First-principles data

Q: What does rev-vdW-DF2 give for BAs [P63/mmc]?
A: The volume is 18.2 Å³/atom.
As measured, BAs (F-43m) has a volume of 13.63 Å³/atom (diffraction).